{"compound": "KAg3Se2", "space_group": "P-3m1", "method": "GGA-PBEsol", "Θ_D (elastic) [K]": 141.5}
{"compound": "ReSTe", "space_group": "F-43m", "measured": "volume 21.19 Å³/atom (diffraction)", "method": "WC", "V/N [Å³ per atom]": 21.2}